When Bi1 Na1 O2 (C2/c) is measured, the volume is 15.60 Å³/atom (diffraction). We ran PBE on Bi1 Na1 O2 in P2_1/m and found that its V/N is 19 Å^3/atom. When a lithium thiogallate(100) slab in Pmn2_1 (13.3 Å film) is calculated with PBEsol, the mean NN distance is 2.257 angstrom, the slab thickness between the outermost nuclei is 12.18 angstrom and the min. internuclear distance is 2.143 angstrom.